First-principles data

Within DFT (r2SCAN), CdGeTeO6 (P312) is found to have a volume of 12 Å³ per atom. LaPd2Ag3 (P6/mmm) was studied in BLYP, where its volume equals 22 Å³ per atom. Within MS-B86bl, Be2Nb (P6/mmm) is found to have a volume of 12 Å³ per atom. InAlB2N4 (Pm) was studied in DFT (PBEsol), where its volume equals 9 Å³ per atom. Al3NP2 (P3m1) (-1% biaxial strain in the (0001) plane) was studied in DFT (PBEsol), where its volume equals 17 Å³ per atom. AgB (R-3m) was studied in DFT (r2SCAN), where its volume equals 12 Å³ per atom. Within DFT (r2SCAN), CdHgSTe (Pmm2) (+0.8% biaxial strain parallel to (001)) is found to have a volume of 30 Å³ per atom. CoAuIn (Imma) was studied in PET-OMat-S (machine-learned potential), where its volume equals 19 Å³ per atom. Sn6Si3Ge (R3m) was studied in hybrid DFT (HSE06), where its volume equals 29 Å³ per atom. AlIn3AsBi3 (Pmm2) was studied in N12, where its volume equals 34 Å³ per atom. Within WC, lithium zirconium oxide (Cmmm) is found to have a volume of 11 Å³ per atom. Within hybrid DFT (HSE06), RbHI2 (I4/mcm) is found to have a volume of 40 Å³ per atom. Within DFT (PBEsol), KCuCl2 (I-42d) is found to have a volume of 23 Å³ per atom. Within DFT-LDA, cadmium carbodiimide (R-3m) is found to have a volume of 13 Å³ per atom. In the lab, it shows a volume of 13.10 Å³/atom (diffraction). Within MACE-MPA-0 (machine-learned potential), La3YO (Pm-3m) (at 0.5 GPa) is found to have a volume of 28 Å³ per atom. Within vdW-DF3-opt2, CuGePS (R3m) is found to have a volume of 19 Å³ per atom. Cr3N2 (R-3m) was studied in DFT-LDA, where its volume equals 8 Å³ per atom. Within hybrid DFT (HSE06), Hg2Zn3STe4 (R3m) is found to have a volume of 30 Å³ per atom. Within DFT (r2SCAN), Sr2TeS (P4/mmm) is found to have a volume of 33 Å³ per atom. Within DFT-LDA, Sr3OS2 (P-3m1) is found to have a volume of 22 Å³ per atom. Within DFT (r2SCAN), Ag2HgSnS2Se2 (Fmm2) is found to have a volume of 26 Å³ per atom. Within hybrid DFT (HSE06), A15 Ti3Pt (+1% biaxial strain parallel to (111)) is found to have a volume of 16 Å³ per atom. Experiment gives unstrained Ti3Pt (Pm-3n) a volume of 15.91 Å³/atom (diffraction). Within r²SCAN+rVV10, Na2PbGeTe2Se2 (Fmm2) is found to have a volume of 28 Å³ per atom. Within DFT (PBEsol), In4AlPSb4 (R3m) is found to have a volume of 32 Å³ per atom. BaMn2Sb2 (I4/mmm) (+1% axial strain in the [100] direction) was studied in MACE-MPA-0 (machine-learned potential) (remark: not the ground state), where its volume equals 26 Å³ per atom. CsCu4P3 (R-3m) was studied in MACE-MPA-0 (machine-learned potential), where its volume equals 19 Å³ per atom. Within DFT-LDA, Ag2MgGeTe4 (I-4) is found to have a volume of 30 Å³ per atom. KLiZnO2 (P3m1) was studied in TM, where its volume equals 13 Å³ per atom. V2CGe (P63/mmc) was studied in BLYP, where its volume equals 12 Å³ per atom. Hg6SSe2Te3 (Pm) was studied in r²SCAN+rVV10, where its volume equals 31 Å³ per atom. Within DFT (PBEsol), AlFeB2O6 (R-3) (remark: not the ground state) is found to have a volume of 8 Å³ per atom. 2H-tungsten(IV) sulfide (P63/mmc) (at 2 GPa) was studied in DFT-LDA, where its volume equals 16 Å³ per atom. Experiment gives WS2 (P63/mmc) at ambient pressure a volume of 17.68 Å³/atom (diffraction).